Relaxed structures from a DFT study of Ni on Hf's site in HfO2 (P42/nmc)

They can include metastable forms and reference structures, such as a clean host or a free molecule. Learned potentials proposed many of the starting structures, and made any amorphous part.

A periodic cell (Hf19NiO40, charge +3, atomic moments summing to 2.8 μB), relaxed in r2SCAN with forces of up to 0.23 eV/Å left:
60
Lattice="3.5764 7.1528 -5.2019 3.5764 7.1528 5.2019 7.1528 -3.5764 -5.2019" pbc="T T T"
O 9.756 2.715 -8.075
O 7.959 4.463 -7.602
Hf 9.739 4.458 -6.605
Hf 6.247 4.43 -6.518
O 10.205 2.813 -5.485
O 6.114 6.183 -5.53
O 13.396 9.956 -5.478
O 6.274 2.76 -5.387
O 9.973 6.151 -5.319
O 8.127 4.448 -5.017
O 8.228 1.013 -4.916
O 8.055 7.964 -4.91
O 11.848 7.972 -4.933
Hf 4.339 6.232 -3.993
Hf 8.1 -0.792 -3.937
Hf 8.095 6.186 -3.924
Hf 7.955 9.755 -3.884
Hf 11.558 9.868 -3.943
Hf 4.534 2.713 -3.785
Hf 8.015 2.725 -3.836
Hf 11.522 6.485 -3.59
O 6.252 6.212 -2.994
O 9.843 2.593 -2.89
O 2.699 2.678 -2.886
O 6.317 -0.991 -2.776
O 6.269 2.819 -2.806
O 9.754 9.735 -2.833
O 6.242 10.1 -2.847
O 9.706 6.432 -2.708
O 4.47 4.529 -2.364
O 8.1 4.488 -2.361
O 4.508 7.874 -2.369
O 8.123 11.767 -2.399
O 4.544 0.89 -2.257
O 7.942 0.974 -2.342
O 7.852 8.08 -2.305
O 11.607 8.066 -2.247
Ni 6.178 7.532 -1.744
Hf 6.237 11.796 -1.436
Hf 2.637 0.875 -1.346
Hf 6.277 4.36 -1.294
Hf 2.727 4.525 -1.268
Hf 6.284 0.779 -1.2
Hf 9.823 4.606 -1.22
Hf 9.658 8.137 -1.237
O 5.943 8.848 -0.471
O 6.155 6.269 -0.423
O 2.717 2.678 -0.271
O 6.396 2.581 -0.238
O 9.89 6.354 -0.164
O 7.702 11.456 0.183
O 0.915 0.94 0.269
O 4.583 4.374 0.252
O 7.973 4.564 0.259
O 5.002 8.406 0.346
O 8.192 8.122 0.358
Hf 4.511 6.128 1.292
Hf 8.125 6.35 1.339
O 6.29 6.459 2.231
O 4.367 8.147 2.816

A periodic cell (Hf19NiO40, charge +6), relaxed in r2SCAN with forces of up to 0.33 eV/Å left:
60
Lattice="3.5764 7.1528 -5.2019 3.5764 7.1528 5.2019 7.1528 -3.5764 -5.2019" pbc="T T T"
O 9.962 2.923 -8.029
O 9.962 5.885 -8.013
O 7.9 4.376 -7.589
Hf 9.594 4.419 -6.498
O 6.202 6.188 -5.477
O 6.116 2.688 -5.4
O 9.927 2.696 -5.41
O 9.853 6.154 -5.366
O 13.372 9.907 -5.448
O 8.006 1.001 -5.107
O 8.045 4.404 -5.037
O 11.668 8 -5.031
O 7.976 8.024 -4.819
Hf 7.882 -0.768 -4.099
Hf 4.367 6.262 -4.143
Hf 8.149 6.191 -4.014
Hf 8.083 9.881 -4.017
Hf 7.971 2.673 -3.925
Hf 4.52 2.876 -3.923
Hf 11.76 6.212 -3.867
Hf 11.641 9.785 -3.884
O 6.094 6.872 -3.02
O 6.018 9.259 -2.979
O 9.701 2.76 -2.784
O 9.849 6.429 -2.824
O 9.791 9.702 -2.847
O 2.81 2.644 -2.745
O 6.252 2.605 -2.748
O 8.047 0.745 -2.492
O 4.604 4.601 -2.543
O 7.914 4.702 -2.461
O 11.827 8.128 -2.467
O 7.778 11.398 -2.522
O 5.639 8.043 -2.316
O 4.499 0.464 -2.121
O 7.999 8.202 -1.749
Hf 10.033 8.11 -1.374
Hf 9.621 11.597 -1.418
Hf 6.327 0.79 -1.257
Hf 6.272 4.334 -1.251
Hf 2.847 4.532 -1.35
Hf 9.741 4.593 -1.341
Hf 6.148 11.713 -1.291
Hf 2.668 0.947 -1.215
Ni 6.632 8.047 -0.631
O 6.635 6.27 -0.368
O 6.215 2.575 -0.197
O 2.736 2.812 -0.184
O 9.732 6.365 -0.191
O 6.345 9.836 -0.229
O 7.919 11.668 0.049
O 4.634 4.551 0.124
O 0.878 0.969 0.199
O 7.996 4.397 0.178
O 4.833 7.982 0.229
O 7.743 8.059 0.784
Hf 4.326 6.288 1.324
Hf 7.999 6.098 1.426
O 6.094 6.034 2.279
O 4.424 8.101 2.826

A periodic cell (Hf19NiO40, charge +5, atomic moments summing to 0.9 μB), relaxed in r2SCAN with forces of up to 0.37 eV/Å left:
60
Lattice="3.5764 7.1528 -5.2019 3.5764 7.1528 5.2019 7.1528 -3.5764 -5.2019" pbc="T T T"
O 9.975 2.936 -8.049
O 9.952 5.891 -8.018
O 7.894 4.368 -7.586
Hf 9.601 4.419 -6.508
O 6.199 6.196 -5.48
O 13.395 9.878 -5.467
O 6.124 2.673 -5.411
O 9.921 2.686 -5.43
O 9.859 6.161 -5.367
O 8.015 0.994 -5.079
O 8.054 4.406 -5.044
O 11.654 8.015 -5.006
O 7.997 8.02 -4.795
Hf 4.383 6.254 -4.155
Hf 7.878 -0.779 -4.087
Hf 8.17 6.181 -4.013
Hf 8.089 9.89 -4.039
Hf 7.983 2.688 -3.912
Hf 4.526 2.853 -3.925
Hf 11.761 6.215 -3.89
Hf 11.653 9.798 -3.889
O 6.09 6.873 -3.011
O 6.012 9.246 -2.975
O 6.263 2.604 -2.765
O 2.811 2.684 -2.757
O 9.732 2.762 -2.807
O 9.845 6.45 -2.816
O 9.777 9.678 -2.847
O 8.049 0.742 -2.475
O 4.626 4.605 -2.538
O 7.947 4.685 -2.464
O 7.776 11.37 -2.514
O 11.833 8.155 -2.433
O 5.61 8.035 -2.327
O 4.504 0.471 -2.112
O 7.954 8.164 -1.704
Hf 2.872 4.518 -1.362
Hf 10.066 8.111 -1.359
Hf 9.619 11.593 -1.416
Hf 6.305 0.81 -1.259
Hf 9.774 4.578 -1.322
Hf 6.147 11.682 -1.278
Hf 2.686 0.929 -1.234
Hf 6.305 4.394 -1.236
Ni 6.562 8.053 -0.624
O 6.588 6.254 -0.35
O 6.215 2.607 -0.207
O 2.743 2.792 -0.2
O 9.741 6.375 -0.2
O 6.305 9.858 -0.23
O 4.61 4.545 0.122
O 7.95 11.653 0.063
O 0.853 0.968 0.193
O 8.04 4.385 0.202
O 4.769 8.004 0.217
O 7.674 8.065 0.779
Hf 4.344 6.296 1.291
Hf 7.966 6.122 1.397
O 6.082 6.024 2.3
O 4.445 8.119 2.816

A periodic cell (Hf19NiO40, charge +5, atomic moments summing to 2.6 μB), relaxed in r2SCAN with forces of up to 0.33 eV/Å left:
60
Lattice="3.5764 7.1528 -5.2019 3.5764 7.1528 5.2019 7.1528 -3.5764 -5.2019" pbc="T T T"
O 9.747 2.653 -7.969
O 7.991 4.43 -7.614
Hf 6.221 4.428 -6.601
Hf 9.74 4.463 -6.569
O 5.856 6.192 -5.659
O 6.25 2.83 -5.325
O 10.039 2.836 -5.285
O 13.335 10.021 -5.343
O 10.029 6.145 -5.24
O 8.034 4.572 -5.079
O 8.01 7.919 -4.998
O 8.072 1.012 -4.823
O 11.834 8.034 -4.837
Hf 8.035 2.849 -3.955
Hf 4.293 6.258 -3.992
Hf 8.068 9.738 -3.967
Hf 7.979 -0.814 -3.889
Hf 8.281 6.237 -3.865
Hf 4.617 2.684 -3.753
Hf 11.557 9.915 -3.85
Hf 11.617 6.485 -3.567
O 6.275 6.574 -3.377
O 6.24 9.41 -3.053
O 2.769 2.722 -2.821
O 9.782 9.805 -2.764
O 6.222 -0.982 -2.724
O 6.396 2.622 -2.688
O 9.679 2.644 -2.671
O 9.86 6.36 -2.615
O 4.624 4.606 -2.407
O 8.016 4.626 -2.428
O 4.408 7.809 -2.352
O 8.063 7.99 -2.356
O 7.898 11.578 -2.409
O 4.487 0.854 -2.291
O 8.099 0.53 -2.186
O 11.643 8.046 -2.173
Ni 6.234 7.864 -2.103
Hf 2.644 0.953 -1.285
Hf 2.813 4.58 -1.291
Hf 6.285 0.734 -1.244
Hf 6.317 4.268 -1.241
Hf 9.848 4.619 -1.244
Hf 6.173 11.842 -1.185
Hf 9.759 8.136 -1.134
O 6.319 6.462 -0.896
O 6.012 9.016 -0.633
O 2.805 2.781 -0.28
O 6.296 2.514 -0.143
O 9.819 6.314 -0.097
O 0.878 1.001 0.186
O 4.678 4.512 0.216
O 7.848 4.581 0.224
O 5.196 8.476 0.238
O 7.622 11.44 0.267
O 8.188 8.136 0.363
Hf 8.088 6.359 1.35
Hf 4.329 6.087 1.514
O 6.222 6.229 2.163
O 4.409 8.049 2.732

A periodic cell (Hf19NiO40, charge +5, atomic moments summing to 2.7 μB), relaxed in r2SCAN with forces of up to 0.23 eV/Å left:
60
Lattice="3.5764 7.1528 -5.2019 3.5764 7.1528 5.2019 7.1528 -3.5764 -5.2019" pbc="T T T"
O 9.826 2.552 -8.049
O 10.732 3.671 -7.814
O 8.031 4.522 -7.526
Hf 9.705 4.683 -6.264
O 6.115 6.133 -5.484
O 9.878 2.724 -5.436
O 6.25 2.782 -5.428
O 13.483 10.014 -5.426
O 9.763 6.497 -5.311
O 8.033 1.029 -5.106
O 11.877 7.991 -5.103
O 8.159 4.557 -4.881
O 7.766 8.068 -4.889
Hf 7.9 -0.727 -4.14
Hf 4.576 6.194 -4.086
Hf 11.614 9.817 -4.01
Hf 8.137 9.881 -4.045
Hf 8.133 2.744 -3.943
Hf 4.593 2.69 -3.843
Hf 8.085 6.349 -3.845
Hf 11.603 6.321 -3.79
O 2.758 2.701 -2.96
O 6.069 9.42 -2.954
O 9.886 9.816 -2.886
O 6.378 2.654 -2.806
O 9.899 2.774 -2.811
O 9.86 6.363 -2.751
O 6.261 6.585 -2.816
O 6.381 -0.939 -2.742
O 8.19 0.86 -2.552
O 4.622 4.505 -2.473
O 11.734 8.107 -2.459
O 7.896 11.33 -2.46
O 4.537 0.827 -2.341
O 8.048 4.607 -2.324
O 8.179 8.095 -2.313
O 5.923 9.269 -1.653
Hf 6.414 0.859 -1.465
Hf 9.732 11.589 -1.474
Hf 6.305 4.393 -1.272
Hf 2.834 4.53 -1.335
Hf 9.856 4.621 -1.324
Ni 6.846 7.563 -1.279
Hf 10.022 8.197 -1.345
Hf 6.279 11.921 -1.345
Hf 2.698 0.922 -1.247
O 2.696 2.814 -0.254
O 6.265 2.571 -0.219
O 6.278 6.249 -0.246
O 9.785 6.385 -0.178
O 7.735 11.463 0.146
O 0.999 0.989 0.25
O 4.577 4.537 0.153
O 4.385 8.233 0.19
O 7.986 4.483 0.281
O 7.799 8.117 0.262
Hf 4.464 6.456 1.153
Hf 8.01 6.242 1.41
O 6.156 6.215 2.326
O 4.485 8.172 2.833

A periodic cell (Hf19NiO40, charge +4), relaxed in r2SCAN with forces of up to 0.47 eV/Å left:
60
Lattice="3.5764 7.1528 -5.2019 3.5764 7.1528 5.2019 7.1528 -3.5764 -5.2019" pbc="T T T"
O 9.935 2.862 -8.044
O 9.807 6.119 -7.894
O 7.987 4.394 -7.568
Hf 6.254 4.376 -6.454
Hf 9.83 4.353 -6.499
Hf 9.881 7.891 -6.342
O 6.215 2.574 -5.389
O 9.983 2.624 -5.372
O 6.317 6.173 -5.431
O 13.415 9.944 -5.394
O 9.974 6.077 -5.28
O 8.109 4.32 -5.013
O 4.382 4.412 -4.99
O 8.137 0.813 -4.934
O 11.667 8.069 -4.873
O 8.236 7.939 -4.804
Hf 8.193 6.078 -3.998
Hf 4.453 6.191 -3.99
Hf 8.225 9.863 -4.03
Hf 4.475 2.6 -3.911
Hf 8.061 2.589 -3.855
Hf 11.658 9.886 -3.876
Hf 11.711 6.244 -3.849
Hf 7.966 -0.953 -3.74
O 6.333 6.364 -2.972
O 6.348 10.042 -2.876
O 2.75 2.555 -2.83
O 9.795 2.563 -2.761
O 6.283 2.727 -2.84
O 9.861 9.593 -2.792
O 9.745 6.501 -2.682
O 4.525 4.507 -2.437
O 8.124 4.48 -2.423
O 7.128 8.888 -2.354
O 8.124 11.638 -2.357
O 4.584 0.845 -2.295
O 8.015 0.812 -2.31
O 11.857 8.044 -2.317
O 4.607 8.347 -2.054
O 6.325 6.441 -1.51
Hf 6.316 4.273 -1.384
Hf 2.698 0.885 -1.308
Hf 2.876 4.445 -1.259
Hf 6.26 11.695 -1.261
Hf 9.776 4.587 -1.216
Hf 10.17 8.013 -1.239
Ni 6.093 8.216 -0.935
O 3.049 2.682 -0.294
O 6.312 2.606 -0.224
O 6.085 9.874 -0.221
O 9.862 6.288 -0.053
O 4.821 4.592 0.215
O 7.876 4.585 0.215
O 7.705 7.953 0.207
O 1.071 0.929 0.366
O 4.849 7.895 0.409
Hf 8.081 6.274 1.435
Hf 4.411 6.185 1.459
O 6.266 6.353 2.319
O 4.372 8.119 2.933

A periodic cell (Hf19NiO40, charge +4, atomic moments summing to 1.9 μB), relaxed in r2SCAN with forces of up to 0.47 eV/Å left:
60
Lattice="3.5764 7.1528 -5.2019 3.5764 7.1528 5.2019 7.1528 -3.5764 -5.2019" pbc="T T T"
O 9.864 2.746 -8.018
O 7.987 4.384 -7.557
Hf 9.807 4.325 -6.498
Hf 6.259 4.38 -6.436
Hf 9.889 7.893 -6.349
O 6.289 2.635 -5.35
O 9.949 2.586 -5.364
O 6.336 6.171 -5.439
O 13.43 9.949 -5.368
O 9.989 6.076 -5.296
O 8.145 4.331 -4.999
O 8.082 0.803 -4.915
O 4.364 4.398 -4.949
O 11.689 8.05 -4.866
O 8.259 7.945 -4.795
Hf 8.201 6.084 -3.996
Hf 8.21 9.865 -4.036
Hf 4.558 2.588 -3.86
Hf 8.074 2.59 -3.851
Hf 4.432 6.223 -3.94
Hf 11.601 9.874 -3.853
Hf 7.933 -0.985 -3.77
Hf 11.67 6.247 -3.807
O 6.366 6.387 -2.96
O 2.766 2.594 -2.886
O 6.317 10.087 -2.918
O 6.306 2.709 -2.782
O 9.825 9.596 -2.757
O 6.22 -0.989 -2.677
O 9.812 2.602 -2.741
O 9.718 6.492 -2.668
O 8.108 4.473 -2.415
O 4.564 4.559 -2.389
O 7.077 8.915 -2.41
O 8.036 0.818 -2.296
O 4.572 0.87 -2.26
O 11.774 7.978 -2.287
O 4.496 8.163 -2.266
O 8.127 11.669 -2.33
O 6.407 6.491 -1.511
Hf 2.69 0.877 -1.307
Hf 6.331 4.281 -1.335
Hf 2.833 4.447 -1.318
Hf 6.284 11.728 -1.261
Hf 9.782 4.548 -1.249
Hf 10.081 7.998 -1.154
Ni 5.983 8.247 -1.03
O 3.066 2.693 -0.333
O 6.032 9.842 -0.282
O 6.337 2.598 -0.191
O 9.899 6.205 -0.052
O 4.865 4.601 0.248
O 7.869 4.59 0.235
O 8.019 7.994 0.228
O 1.107 0.913 0.313
O 4.771 7.892 0.343
Hf 4.421 6.198 1.444
Hf 8.107 6.306 1.42
O 6.279 6.41 2.269
O 4.385 8.141 2.904

A periodic cell (Hf19NiO40, charge -2, atomic moments summing to 2 μB), relaxed in r2SCAN with forces of up to 0.15 eV/Å left:
60
Lattice="3.5764 7.1528 -5.2019 3.5764 7.1528 5.2019 7.1528 -3.5764 -5.2019" pbc="T T T"
O 9.84 2.576 -8.135
O 8.136 4.503 -7.51
Hf 6.336 4.432 -6.542
Hf 9.895 4.486 -6.422
O 6.374 2.676 -5.554
O 9.753 2.624 -5.55
O 6.27 6.186 -5.467
O 9.786 6.328 -5.496
O 13.413 9.778 -5.523
O 8.045 0.824 -4.879
O 4.428 4.393 -4.866
O 8.084 4.473 -4.877
O 7.972 8.046 -4.875
O 11.684 7.985 -4.908
Hf 8.065 -0.983 -3.877
Hf 4.46 2.594 -3.885
Hf 8.073 2.644 -3.928
Hf 4.5 6.192 -3.861
Hf 11.654 6.201 -3.891
Hf 8.086 6.262 -3.87
Hf 8.074 9.82 -3.868
Hf 11.653 9.79 -3.936
O 9.868 2.789 -2.957
O 9.884 9.982 -2.955
O 6.288 -0.801 -2.888
O 6.274 2.59 -2.946
O 2.687 2.729 -2.864
O 6.286 6.202 -2.875
O 9.862 6.173 -2.871
O 6.283 9.878 -2.883
O 4.441 0.923 -2.272
O 8.127 0.938 -2.277
O 8.026 4.444 -2.277
O 4.504 4.47 -2.257
O 4.412 8.039 -2.329
O 11.583 8.046 -2.313
O 8.17 8.068 -2.33
O 8.055 11.636 -2.252
Ni 6.29 8.02 -1.582
Hf 6.301 0.927 -1.378
Hf 9.849 4.363 -1.369
Hf 2.655 4.438 -1.333
Hf 2.706 0.847 -1.199
Hf 6.268 4.598 -1.217
Hf 9.831 7.944 -1.207
Hf 6.299 11.419 -1.212
O 2.694 2.679 -0.271
O 6.275 2.667 -0.321
O 9.932 6.116 -0.283
O 6.28 6.372 -0.23
O 6.283 9.641 -0.236
O 0.992 0.816 0.318
O 4.525 4.482 0.329
O 8.023 4.455 0.296
O 4.18 8.026 0.404
O 8.383 7.992 0.403
Hf 8.063 6.226 1.312
Hf 4.535 6.269 1.317
O 6.3 6.225 2.353
O 4.547 8.03 2.926

A periodic cell (Hf19NiO40, charge -2), relaxed in r2SCAN with forces of up to 0.23 eV/Å left:
60
Lattice="3.5764 7.1528 -5.2019 3.5764 7.1528 5.2019 7.1528 -3.5764 -5.2019" pbc="T T T"
O 9.802 2.733 -8.057
O 7.998 4.491 -7.481
Hf 9.912 4.53 -6.588
Hf 6.289 4.437 -6.316
O 9.49 6.325 -5.76
O 6.343 2.544 -5.457
O 9.788 2.775 -5.46
O 6.417 6.304 -5.435
O 13.491 9.592 -5.394
O 8.083 8.221 -5.017
O 11.421 8.021 -4.912
O 8.179 0.879 -4.815
O 7.946 4.445 -4.8
O 4.845 4.394 -4.632
Hf 8.001 -1.052 -4.079
Hf 4.528 2.434 -4.051
Hf 8.142 6.369 -4.073
Hf 11.648 9.805 -3.884
Hf 8.061 2.663 -3.815
Hf 4.474 6.143 -3.76
Hf 11.835 6.305 -3.783
Hf 8.096 9.907 -3.76
O 6.268 -1.087 -3.092
O 9.878 6.396 -3.088
O 9.957 2.634 -2.808
O 6.17 2.686 -2.802
O 6.415 6.199 -2.816
O 9.917 9.775 -2.849
O 6.155 9.853 -2.823
O 2.896 2.701 -2.731
O 4.491 7.968 -2.482
O 8.091 8.089 -2.476
O 4.453 0.746 -2.422
Ni 6.29 8.027 -2.397
O 7.975 1.015 -2.252
O 11.724 8.003 -2.298
O 8.155 4.299 -2.241
O 4.496 4.796 -2.014
O 8.059 11.267 -2.014
Hf 9.814 7.939 -1.374
Hf 2.702 0.874 -1.306
Hf 6.196 1.083 -1.251
Hf 9.937 4.234 -1.252
Hf 6.375 4.599 -1.307
Hf 6.176 11.449 -1.311
Hf 2.696 4.461 -1.113
O 10.236 6.143 -0.565
O 2.565 2.595 -0.242
O 6.23 2.874 -0.189
O 6.241 6.08 0.014
O 6.326 9.963 0.004
O 0.901 0.673 0.18
O 4.215 8.243 0.244
O 8.301 4.443 0.298
O 8.358 7.794 0.251
O 4.141 4.499 0.566
Hf 4.459 6.455 1.158
Hf 7.882 6.15 1.428
O 6.085 6.175 2.484
O 4.53 8.133 2.776

A periodic cell (Hf19NiO40, charge +3, atomic moments summing to 1 μB), relaxed in r2SCAN with forces of up to 0.49 eV/Å left:
60
Lattice="3.5764 7.1528 -5.2019 3.5764 7.1528 5.2019 7.1528 -3.5764 -5.2019" pbc="T T T"
O 9.777 2.697 -7.995
O 8.02 4.464 -7.577
Hf 9.862 4.331 -6.499
Hf 6.291 4.393 -6.446
Hf 9.899 7.903 -6.337
O 6.445 6.199 -5.496
O 6.278 2.646 -5.382
O 9.941 2.58 -5.367
O 13.387 9.981 -5.356
O 9.997 6.08 -5.29
O 6.348 -0.982 -5.233
O 8.155 4.315 -5.003
O 8.066 0.806 -4.879
O 4.412 4.482 -4.934
O 11.662 8.094 -4.82
O 8.326 7.969 -4.745
Hf 8.179 6.092 -4.025
Hf 8.222 9.868 -4.008
Hf 4.509 2.638 -3.94
Hf 4.371 6.293 -3.859
Hf 11.583 9.968 -3.925
Hf 7.977 -1.026 -3.779
Hf 8.057 2.596 -3.823
Hf 11.714 6.263 -3.845
O 6.337 6.303 -2.996
O 2.789 2.531 -2.867
O 6.323 10.074 -2.859
O 6.252 2.708 -2.82
O 9.877 9.631 -2.765
O 6.285 -0.948 -2.669
O 9.826 2.619 -2.74
O 9.62 6.481 -2.617
O 8.083 4.417 -2.434
O 4.495 4.536 -2.376
O 4.48 8.056 -2.359
O 7.134 8.901 -2.394
O 8.059 0.869 -2.259
O 8.138 11.677 -2.316
O 4.574 0.81 -2.219
O 11.754 7.792 -2.225
O 6.409 6.447 -1.525
Hf 6.285 4.299 -1.377
Hf 2.673 0.881 -1.346
Hf 2.789 4.419 -1.276
Hf 9.764 4.562 -1.293
Hf 6.289 11.716 -1.222
Hf 10.059 7.966 -1.132
Ni 6.069 8.221 -1.009
O 3.026 2.668 -0.28
O 6.325 2.634 -0.216
O 6.117 9.874 -0.221
O 7.837 4.635 0.214
O 8.059 7.983 0.225
O 1.117 0.882 0.268
O 4.831 4.592 0.251
O 4.74 7.89 0.284
Hf 4.411 6.21 1.416
Hf 8.14 6.329 1.457
O 6.264 6.445 2.215
O 4.363 8.169 2.868

A periodic cell (Hf19NiO40, charge +3, atomic moments summing to 2.9 μB), relaxed in r2SCAN with forces of up to 0.36 eV/Å left:
60
Lattice="3.5764 7.1528 -5.2019 3.5764 7.1528 5.2019 7.1528 -3.5764 -5.2019" pbc="T T T"
O 9.787 2.724 -7.984
O 9.88 6.173 -7.876
O 8.008 4.471 -7.581
Hf 9.872 4.326 -6.448
Hf 6.29 4.373 -6.441
Hf 9.885 7.915 -6.351
O 6.467 6.192 -5.523
O 9.91 2.546 -5.352
O 6.27 2.622 -5.381
O 9.969 6.113 -5.308
O 13.411 9.978 -5.341
O 6.344 -0.997 -5.241
O 8.158 4.303 -5.005
O 8.042 0.793 -4.87
O 4.444 4.481 -4.933
O 8.31 7.978 -4.77
O 11.681 8.084 -4.814
Hf 8.188 6.096 -4.051
Hf 4.484 2.609 -3.974
Hf 8.217 9.877 -4.011
Hf 4.372 6.27 -3.864
Hf 11.59 9.963 -3.911
Hf 7.987 -1.018 -3.787
Hf 8.05 2.585 -3.81
Hf 11.714 6.262 -3.829
O 6.362 6.325 -3.019
O 2.794 2.543 -2.85
O 6.296 10.132 -2.858
O 6.227 2.71 -2.822
O 9.88 9.629 -2.764
O 9.82 2.631 -2.723
O 9.632 6.469 -2.634
O 7.123 8.959 -2.468
O 8.072 4.412 -2.443
O 4.507 4.592 -2.367
O 4.512 8.05 -2.303
O 8.146 11.686 -2.313
O 4.579 0.793 -2.244
O 8.051 0.896 -2.247
O 11.756 7.808 -2.223
O 6.503 6.443 -1.565
Hf 6.288 4.28 -1.377
Hf 2.689 0.88 -1.331
Hf 2.799 4.418 -1.281
Hf 9.749 4.545 -1.302
Hf 6.29 11.703 -1.204
Hf 10.058 7.95 -1.139
Ni 6.008 8.162 -1.015
O 3.037 2.679 -0.281
O 6.334 2.628 -0.21
O 6.174 9.876 -0.188
O 4.849 4.612 0.245
O 7.848 4.617 0.206
O 8.03 7.955 0.203
O 1.155 0.88 0.315
O 4.574 7.921 0.309
Hf 4.395 6.215 1.429
Hf 8.145 6.304 1.461
O 6.258 6.479 2.169
O 4.379 8.176 2.917

A periodic cell (Hf19NiO40, charge +6), relaxed in r2SCAN with forces of up to 0.25 eV/Å left:
60
Lattice="3.5764 7.1528 -5.2019 3.5764 7.1528 5.2019 7.1528 -3.5764 -5.2019" pbc="T T T"
O 9.988 2.827 -7.985
O 9.788 6.123 -7.903
O 7.992 4.369 -7.604
Hf 6.189 4.39 -6.53
Hf 9.789 4.369 -6.492
O 6.147 2.598 -5.403
O 6.302 6.155 -5.403
O 6.327 -0.897 -5.253
O 9.978 2.638 -5.321
O 9.949 6.122 -5.285
O 13.477 10.026 -5.33
O 8.079 4.332 -5.092
O 4.376 4.431 -5.067
O 8.073 0.862 -4.935
O 8.147 7.997 -4.876
O 11.75 8.096 -4.879
O 4.836 8.119 -4.703
Hf 8.195 6.116 -4.081
Hf 4.485 6.203 -4.02
Hf 4.471 2.58 -3.948
Hf 8.061 2.639 -3.917
Hf 7.933 -0.89 -3.771
Hf 11.723 6.297 -3.805
Hf 11.684 9.894 -3.837
O 6.57 9.537 -2.961
O 6.361 6.551 -2.859
O 2.772 2.647 -2.792
O 6.319 2.575 -2.806
O 9.827 9.633 -2.805
O 9.733 2.665 -2.677
O 9.739 6.506 -2.692
O 4.625 4.526 -2.537
O 8.046 4.551 -2.535
O 7.937 11.511 -2.484
O 8.131 0.648 -2.307
O 4.521 0.802 -2.314
O 11.834 8.101 -2.319
O 7.094 8.561 -2.268
O 4.585 8.387 -1.934
O 6.29 6.412 -1.473
Hf 6.349 4.232 -1.403
Hf 2.92 4.534 -1.355
Hf 9.706 4.62 -1.304
Hf 6.298 0.731 -1.241
Hf 2.726 0.958 -1.191
Hf 10.139 8.027 -1.232
Hf 6.218 11.788 -1.154
Ni 6.018 8.156 -0.825
O 3.026 2.827 -0.259
O 6.363 2.572 -0.247
O 6.145 9.851 -0.199
O 4.896 4.674 0.129
O 7.891 4.574 0.158
O 7.671 7.895 0.233
O 4.845 7.936 0.534
Hf 4.742 2.823 1.043
Hf 8.035 6.223 1.449
Hf 4.355 6.192 1.489
O 6.203 6.166 2.362
O 4.406 8.141 3.04

A periodic cell (Hf19NiO40, charge +6, atomic moments summing to 1.7 μB), relaxed in r2SCAN with forces of up to 0.24 eV/Å left:
60
Lattice="3.5764 7.1528 -5.2019 3.5764 7.1528 5.2019 7.1528 -3.5764 -5.2019" pbc="T T T"
O 10.037 2.881 -7.972
O 9.822 6.088 -7.915
O 7.975 4.363 -7.598
Hf 6.151 4.394 -6.54
Hf 9.707 4.361 -6.474
O 6.135 2.597 -5.413
O 6.293 6.171 -5.426
O 9.958 2.647 -5.317
O 9.964 6.104 -5.302
O 13.441 9.997 -5.332
O 4.385 4.422 -5.082
O 8.067 4.353 -5.074
O 8.074 0.887 -4.967
O 8.169 7.995 -4.877
O 11.718 8.08 -4.899
O 4.759 8.099 -4.71
Hf 8.168 6.133 -4.047
Hf 4.5 6.167 -4.04
Hf 7.933 -0.862 -3.855
Hf 4.472 2.597 -3.919
Hf 8.072 2.652 -3.915
Hf 11.693 9.889 -3.861
Hf 11.717 6.277 -3.797
O 6.599 9.46 -2.981
O 6.316 6.478 -2.918
O 2.76 2.617 -2.766
O 6.337 2.586 -2.815
O 9.836 9.649 -2.818
O 9.736 2.656 -2.677
O 9.747 6.523 -2.711
O 4.585 4.466 -2.536
O 8.073 4.552 -2.51
O 7.934 11.508 -2.481
O 8.144 0.622 -2.328
O 4.542 0.793 -2.306
O 11.857 8.137 -2.343
O 7.214 8.639 -2.159
O 4.646 8.436 -1.872
O 6.242 6.419 -1.486
Hf 6.343 4.268 -1.42
Hf 2.916 4.518 -1.331
Hf 9.716 4.614 -1.281
Hf 10.147 8.056 -1.271
Hf 6.32 0.736 -1.232
Hf 2.717 0.952 -1.201
Hf 6.219 11.777 -1.169
Ni 6.083 8.161 -0.793
O 6.368 2.595 -0.264
O 2.982 2.811 -0.229
O 6.165 9.864 -0.159
O 9.886 6.297 -0.071
O 4.862 4.666 0.122
O 7.895 4.58 0.17
O 7.646 7.896 0.267
O 4.861 7.923 0.552
Hf 4.746 2.821 1.035
Hf 4.356 6.191 1.485
Hf 8.041 6.22 1.465
O 6.206 6.17 2.356
O 4.395 8.137 3.032
